Calculated properties

- CsGaBiH [P3m1], (112̄0) slab, 6.8 Å slab: HISS (remark: doubtful: it includes the strain energy of another functional's geometry) surface energy σ 0.3 J m⁻²
- PtNi₈ [I4/mmm], (1 0 0) slab, 7.5 Å slab: HSE06 (remark: doubtful: the cells may be in different spin or electronic states, so their differences needn't come from the stated change) DOS within ~0.2 eV of EF 0.259 states/eV per atom, spin polarization around the Fermi energy 4.52 %, maximum site-projected spin moment 1.190 μB
- NaBiTi2O6 [P4mm]: HSE06 theoretical widest band gap in the vicinity of the Fermi level 3.904 eV, theoretical occupied-unoccupied gap 3.904 eV; vs expt.: Bi0.5Na0.5TiO3 (rhombohedral perovskite, R3c): band gap = 3.3 eV
- CoAg₂Cu [P3m1], Pd at the Cu position (next to 3 Ag and 9 Cu), dopant: Pd, 11.1%: r²SCAN total magnetization of the cell 17.75 μB, maximum site-projected spin moment 2.106 μB
- InAlS₃ [R3c]: r²SCAN atomic volume 19 Å³/atom
- 1T-PtS₂, Fe at the Pt position, substituted fraction x = 1/9: LDA (remark: doubtful: it includes the strain energy of another functional's geometry) substitution energy E_sub 0.1 eV
- cubic perovskite BaZrO₃: LDA theoretical widest band gap in the vicinity of the Fermi level 3.132 eV, theoretical occupied-unoccupied gap 3.132 eV; vs expt.: band gap = 4.93 eV (powder, diffuse reflectance)
- Ruddlesden-Popper Sr3Fe2O6 [I4/mmm], Mn substituting for Fe, 1 in 8: vdW-DF2 (remark: not the ground state; doubtful: it includes the strain energy of another functional's geometry) substitution energy E_sub -1.1 eV
- RbGeO₆I [P312], (112̄0) slab, 10.1 Å slab: LDA conduction band minimum below the vacuum level 5.4 eV
- NbVC [P3m1], Ge substituting for C (next to 6 V), 1 in 12: HSE06 substitution energy E_sub 3.8 eV
- Ti₄NbGe₃ [I4/mcm], (1 0 1) slab, 11.3 Å slab: HISS (remark: doubtful: it includes the strain energy of another functional's geometry) surface energy σ 2.0 J m⁻²
- Ta₄BiS₇ [C2/m], dopants on nearby sites: r2SCAN+D3(BJ) (remark: doubtful: the cells may differ in a second way, such as a distortion that only some of them made, so their differences needn't come from the stated change) E(pair) − E(isolated defects) -0.164 eV
- CaV₂O₆ [C2/c], (0 0 1) slab, 11.1 Å slab: HSE12 (remark: doubtful: it includes the strain energy of another functional's geometry) surface energy σ 0.6 J m⁻²
- ordered Sn₀.₃₇₅Ge₀.₃₇₅Si₀.₂₅ [Pm], In at the Sn position (next to 3 Ge and 1 Sn), substituted fraction x = 1/12: r²SCAN a 7.327 angstrom, b-axis length 4.190 angstrom, lattice parameter c 7.303 angstrom, average of the 4 shortest interatomic distances from the doping site 2.649 angstrom, ΔV/V (per-atom volumes) -0.158 %
- LaO2 [P-1], (100) surface, 8.8 Å film: PBEsol surface energy σ 0.7 J m⁻²
- RuCo₃ [P6̄m2], (112̄0) slab, 5.1 Å slab: optPBE-vdW theoretical band gap Eg 0.0 eV
- LaNi2Pt2Ga6 [Amm2]: PBEsol transverse wave speed cT in a polycrystalline solid 2.240 km s⁻¹, ΘD (elastic) 297.8 K
- chalcopyrite MgSiN₂: HSE06 theoretical band gap Eg 4.8 eV; vs expt.: MgSiN2 (Pna21): band gap = 5.6 eV (X-ray emission and absorption)
- WTiO₄ [Pmc2₁], (1 1 0) slab, 7.2 Å slab: r²SCAN ionisation energy 4.7 eV
- Ag₂SiTe₃ [Cc], (0 1 0) slab, 19.9 Å slab: PBEsol surface energy σ 0.3 J m⁻²
- BaCo₂N₂, (101)-cut slab, roughly 8 angstroms thick, using the ordered phase's crystallographic axes, outermost cobalt atoms replaced by zinc: PBEsol mean nearest-neighbour distance 1.933 angstrom, geometric thickness (center to center of the outermost atoms) 6.345 angstrom, nearest-neighbour distance from a substitution site to the rest of the slab 1.851 angstrom
- Si₃C [P3̄m1], neutral Si monovacancy (next to 4 Si), 32-site supercell: PBEsol+D3(BJ) DOS within ~0.4 eV of EF 0.200 states/eV per atom
- Cd4HgO5 [C2/m], (100) surface, 9.6 Å film: optPBE-vdW vacuum work function 5.2 eV
- Nb₂VGa₃F₁₈ [P1̄]: r²SCAN (remark: doubtful: it includes the strain energy of another functional's geometry) ΔEf -2.8 eV per atom